Simulation summary

AM05 run on rhombohedral Hf4ZrN5 [R-3m, rhombohedral], biaxially strained by +3% in the (010) plane, cell otherwise fixed finished: calculated band gap Eg = 0.0 eV
PBE+D3(BJ) run on orthorhombic NbW2MoS8 [Pmm2, orthorhombic], biaxial ε∥ = +2%, (010) plane finished: maximum distance from S to its first-shell neighbors = 2.469 Å, (010) out-of-plane strain = -0.491 %
DFT-LDA run on hexagonal Ge3Si [P-6m2, hexagonal], +1% strain applied along the [0001] axis finished: average volume per atom = 22 A^3/atom
PBE+D3(BJ) run on orthorhombic ZrWMo2S8 [Pmm2, orthorhombic], +2% strain applied along the [100] axis finished: maximum distance from S to its first-shell neighbors = 2.557 Å, ⟨ε⊥⟩ = -0.388 %
DFT (PBEsol) run on tetragonal bismuth antimonate (BiSbO4) [P-4m2, tetragonal], at a pressure of 5 GPa finished: average volume per atom = 12 A^3/atom [measured: BiSbO4 (C2/c) at ambient pressure: volume = 12.86 Å³/atom (293 K, diffraction)]
MS2 run on TiMo3CN3 [P3m1] finished: calculated band gap Eg = 0.0 eV
PBE0 run on zinc monoselenide (ZnSe), biaxially strained by +2% in the (111) plane, cell otherwise fixed finished: calculated direct gap Eg,dir = 2.425 eV [measured: unstrained ZnSe (F-43m): band gap = 2.7 eV (bulk)]
DFT (PBE) run on monoclinic InGa3O6 [Cm, monoclinic], +1.6% strain applied along the [001] axis finished: calculated band gap Eg = 1.6 eV [measured: (In0.25Ga0.75)2O3 (alloy): band gap = 4.55 eV (PLD film)]
DFT (PBEsol) run on In6P5As [P-4m2] finished: formation enthalpy = -0.2 eV/atom
DFT (PBEsol) run on tetragonal YPd3Ge [P4mm, tetragonal], biaxially strained by +3% in the (001) plane, cell otherwise fixed finished: mean nearest-neighbour distance = 2.536 Å, shortest bond length from Y to its first coordination sphere = 2.976 Å, maximum distance from Y to its first-shell neighbors = 3.743 Å
DFT (PBE) run on monoclinic Cu3Al5 [Pm, monoclinic], +1% strain applied along the [100] axis finished: calculated band gap Eg = 0.0 eV
B3LYP run on tetragonal cadmium indium selenide (CdIn2Se4) [I-42m, tetragonal] finished: calculated band gap Eg = 1.8 eV [measured: CdIn2Se4 (phase not stated): band gap = 1.55 eV (298 K)]
DFT-LDA run on zinc-blende SiGe, biaxial ε∥ = +0.5%, (001) plane finished: average volume per atom = 21 A^3/atom
DFT (PBEsol) run on hexagonal chromium disilicide (CrSi2) [P6422, hexagonal] finished: ρ = 5.168 g/cm3, mean nearest-neighbour distance = 2.453 Å, cell length a = 4.366 Å, lattice constant c = 6.316 Å, minimum Cr–neighbor distance d_min = 2.454 Å [measured: density = 4980 kg/m³ (hexagonal), a = 4.43, c = 6.36 Å (C40)]
PBE+D4 run on trigonal caesium antimony iodide (Cs3Sb2I9) [P-3m1, trigonal] finished: formation enthalpy = -1.2 eV/atom
r²SCAN+D3(BJ) run on trigonal Zr2SSe2Te [P3m1, trigonal] finished: ρ = 5.288 g/cm3, mean nearest-neighbour distance = 2.698 Å, cell length a = 3.714 Å, lattice constant c = 26.29 Å, average of the 6 shortest interatomic distances from the Zr site = 2.730 Å
Buckingham (force field) run on anatase titanium(IV) oxide, biaxial ε∥ = -0.75%, (001) plane finished: E(ε) − E(0) = 1.728 meV/atom, average in-plane stress (σxx + σyy)/2 (tensile > 0) = -3.282 GPa
DFT (PBEsol) run on rhombohedral InScO3 [R-3c, rhombohedral] finished: calculated band gap Eg = 1.9 eV
r2SCAN meta-GGA run on rhombohedral MgSn7O8 [R3m, rhombohedral] finished: average volume per atom = 20 A^3/atom
DFT (PBE) run on hexagonal dirubidium selenide (Rb2Se) [P63/mmc, hexagonal], at a pressure of 0.5 GPa finished: cell length a = 5.741 Å, lattice constant c = 7.682 Å, ρ = 3.785 g/cm3, mean nearest-neighbour distance = 3.487 Å, average first-shell bond length around the Rb site = 3.741 Å [measured: Rb2Se (Fm-3m) at ambient pressure: density = 3.22 g/cm³]
HSE03 run on monoclinic Sc2MgCdAl2O8 [Pm, monoclinic], fixed Sc2MgCdGa2O8 cell finished: calculated band gap Eg = 4.1 eV
PET-OMAD-S (machine-learned potential) run on HgGa2S4 [Ama2], +1.2% biaxial strain in the (001) plane finished: average volume per atom = 23 A^3/atom [measured: unstrained HgGa2S4 (I-4): volume = 22.21 Å³/atom (diffraction)]
DFT-LDA run on nickelous oxide (NiO), nanosheet, strained -1.5% along both in-plane axes finished: mean density of states in a window of roughly ±0.2 eV centred on EF = 1.107 states/eV per atom, highest spin magnetic moment among all atomic sites = 0.001 μ_B, spin polarization around the Fermi energy = -23.36 %
r2SCAN meta-GGA run on C15 ZrZn2 finished: bulk modulus B0 = 114 GPa
rev-vdW-DF2 run on trigonal Sn4S3Se4Te [P3m1, trigonal], +1.5% strain applied along the [0001] axis finished: average volume per atom = 26 A^3/atom
r2SCAN meta-GGA run on Ti4CN3 [Pm-3m], at 2.5 GPa finished: mean density of states in a window of roughly ±0.2 eV centred on EF = 0.363 states/eV per atom
PET-OMat-S (machine-learned potential) run on hexagonal Nb4ZrC2N3 [P-6m2, hexagonal] finished: G_VRH = 132.4 GPa, Young's modulus E in the Hill approximation = 340.7 GPa, elastic modulus C11 = 465.2 GPa, elastic modulus C12 = 163.6 GPa, elastic modulus C13 = 126.6 GPa, elastic modulus C33 = 643.8 GPa
DFT (PBE) run on tetragonal LaMn4C4 [P42/n, tetragonal] finished: net spin moment = 0.1 μB per atom
PBE+D3(BJ) run on rhombohedral GaAlO3 [R3c, rhombohedral] finished: hole effective mass mh* harmonically averaged over directions = 1.528 m_e
r2SCAN meta-GGA run on SnSiO4 [P-421m], on the lattice of SnGeO4 finished: mean nearest-neighbour distance = 1.869 Å, average of the 6 shortest interatomic distances from the Si site = 1.872 Å
DFT (PBEsol) run on MgO [Fm-3m], -1.5% biaxial strain in the (111) plane finished: softest optical mode frequency at q = 0 (negative if unstable) = 415.1 cm^-1, ⟨ε∞⟩ = 3.135, direction-averaged n(0) = 1.771, birefringence (ne − no) = 0.009 [measured: unstrained MgO (periclase, Fm-3m): refractive index = 1.735 (at 589 nm); unstrained MgO (rocksalt, Fm-3m): electronic permittivity = 2.95 (single crystal, 295 K, infrared reflectance)]
PET-MAD-S 1.6 (machine-learned potential) run on trigonal Al3P2As [P3m1, trigonal], biaxial ε∥ = +0.75%, (10-10) plane finished: softest optical mode frequency at q = 0 (negative if unstable) = 80.07 cm^-1